Experimentally, TiSi2 (Fddd) has a volume of 14.14 Å³/atom (diffraction). C54 TiSi2 in Fddd was studied in PET-MAD-S 1.6 (machine-learned potential), where its volume per atom equals 14 A^3/atom.
Within DFT-LDA, InBNP in P3m1 is found to have a volume per atom of 13 A^3/atom.
Within TPSS, SrHf3O6 in R32 is found to have a volume per atom of 13 A^3/atom.
Within MACE-MPA-0 (machine-learned potential), orthorhombic BFeNi in No. 69 (-3% biaxial strain in the (010) plane) is found to have a volume per atom of 9 A^3/atom.
Within PET-OMat-S (machine-learned potential), Ga3Al2N5 in R3m is found to have a volume per atom of 11 A^3/atom.
Within MS2, trigonal GePt6Si2 in No. 157 (at 4 GPa) (remark: doubtful) is found to have a volume per atom of 14 A^3/atom.
orthorhombic ordered Ta0.5Nb0.5P in No. 25 was studied in MACE-MPA-0 (machine-learned potential), where its volume per atom equals 16 A^3/atom.
In experiments on CCaO3 (R-3c), the volume is 12.22 Å³/atom (diffraction). Within vdW-DF-cx+U, calcite CCaO3 is found to have a volume per atom of 12 A^3/atom.